DFT-PBEsol predicts that Mg2AsCl (R3m) has an average volume per atom of 26 Å³ per atom.
PET-OMat-S (machine-learned potential) gives Ba2CuS3 (P-6) (remark: doubtful: it relaxed to a cell whose proportions differ from the given one's by over 8%) an average volume per atom of 36 Å³ per atom.
DFT-PBE predicts that potassium hexafluorostannate (Fm-3m) has an average volume per atom of 19 Å³ per atom.
CHGNet 0.3.0 (machine-learned potential) predicts that TaSiC2 (Pm) (uniaxial strain ε = -0.75% along [001]) has an average volume per atom of 12 Å³ per atom.
PET-OMat-S (machine-learned potential) predicts that ordered Hf0.25Zr0.75O2 (Immm) has an average volume per atom of 13 Å³ per atom.
DFT (LDA) predicts that Mg2BiBr (R3m) has an average volume per atom of 32 Å³ per atom.
PET-MAD-S 1.6 (machine-learned potential) predicts that SrZrPt2Bi2 (R3m) (biaxial ε∥ = +2.25%, (0001) plane) has an average volume per atom of 27 Å³ per atom.
DFT-PBE gives cubic perovskite cesium lead bromide (biaxial ε∥ = +1.5%, (001) plane) an average volume per atom of 44 Å³ per atom. In experiments on unstrained CsPbBr3 (Pm-3m), the volume is 40.45 Å³/atom (diffraction).
DFT-PBE gives Rb2TaNbO6 (P4/mmm) an average volume per atom of 13 Å³ per atom.
DFT (LDA) gives ordered MnZr0.5Ti0.5O3 (R3) (biaxial ε∥ = +0.75%, (0001) plane) an average volume per atom of 11 Å³ per atom.
DFT-PBE predicts that MoRe (P3m1) (8 GPa) has an average volume per atom of 15 Å³ per atom.
PBEsol+U gives CuGeO2 (P4/nmm) (at 7.5 GPa) an average volume per atom of 13 Å³ per atom.
DFT-PBEsol predicts that Ag9In2Sb (P2/m) has an average volume per atom of 18 Å³ per atom.
rigid-ion Morse (force field) gives TiSi2O6 (C222) (2 GPa) an average volume per atom of 15 Å³ per atom.
DFT-r2SCAN predicts that BaLaTi2O6 (Fm-3m) has an average volume per atom of 12 Å³ per atom.
DFT (LDA) gives LuFeTe3 (Pm-3m) (remark: doubtful) an average volume per atom of 25 Å³ per atom.